Calculated properties

ilmenite CdSnO₃(112̄0) slab [R3̄], film 8.2 angstroms in thickness
functional: PBEsol
E_vac − E_CBM: 5.6 eV

ordered SnS₀.₅Se₁.₅ [C2/m], sheet, 1 layer thick
functional: rSCAN
remark: doubtful
average electron effective mass: 0.34 m_0

SbVC₂ [R3m], neutral C vacancy (4-fold site), 28-atom cell, μ_i = μ_i(pure element)
functional: PBE
defect formation energy: -0.5 eV

TiMoN₂ [Pmm2], neutral N vacancy (next to 4 Mo and 2 Ti), 32-atom host supercell
functional: r2SCAN
average outward breathing displacement of the defect's nearest neighbours: 0.016 Å
greatest distance moved by any host atom: 0.041 Å

ZrTi3S7O [Cm]
functional: PBEsol
V/N: 20 A^3/atom

ordered CdTe₀.₇₅S₀.₂₅ [P4̄3m]
functional: PBE
remark: doubtful: it includes the strain energy of another functional's geometry
alloy formation enthalpy from the F4̄3m parent compounds CdTe and CdS: 26.84 meV per atom

ordered W₀.₁₂₅Mo₀.₈₇₅N [Cm], neutral Mo vacancy (site 3 of 5), 32-atom host supercell
functional: PBE
average outward breathing displacement of the defect's nearest neighbours: -0.006 Å
greatest distance moved by any host atom: 0.168 Å

β-Ge₃N₄(0001) slab [P6₃/m], film 6.2 angstroms in thickness
functional: LDA
remark: doubtful: it includes the strain energy of another functional's geometry
surface energy γ: 2.3 J/m²

ZrSn₂S₃Se₃ [Cm], sheet, 1 layer thick
functional: LDA
remark: doubtful
E_vac − E_CBM: 5.8 eV

α-Li₂O
functional: PBEsol
V/N: 8 A^3/atom
measured: volume = 8.19 Å³/atom (diffraction)

MoVS₂Se₂ [P3m1], Br substituting for Se (next to 3 Mo), 1/8 substitution
functional: SevenNet-l3i5 (machine-learned potential)
remark: doubtful: it includes the strain energy of another functional's geometry
substitution energy E_sub: 0.7 eV

Ta₂NbCN₂ [P3m1]
functional: PBE
computed band gap: 0.0 eV

NbRh [P4/mmm], Mo substituting for Nb, 1/16 substitution
functional: PBEsol
remark: doubtful
substitution energy E_sub: 0.2 eV

hcp Y [P63/mmc], (10-11) surface, 8.2 Å film
functional: PBEsol
DOS near E_F (about ±0.2 eV): 2.215 states/eV per atom

Bi₂Te₃ [R3̄m], sheet, 1 layer thick
functional: vdW-DF-C09
E_vac − E_CBM: 4.3 eV
measured: Bi2Te3 (R-3m): electron affinity = 5.2 eV

PbSnSe₂Te [R3m], sheet, 2-layer stack
functional: rVV10
mean distance to the closest neighbouring atom: 2.921 Å
height difference Δz between the highest and lowest atoms: 17.12 Å
average interlayer spacing: 9.868 Å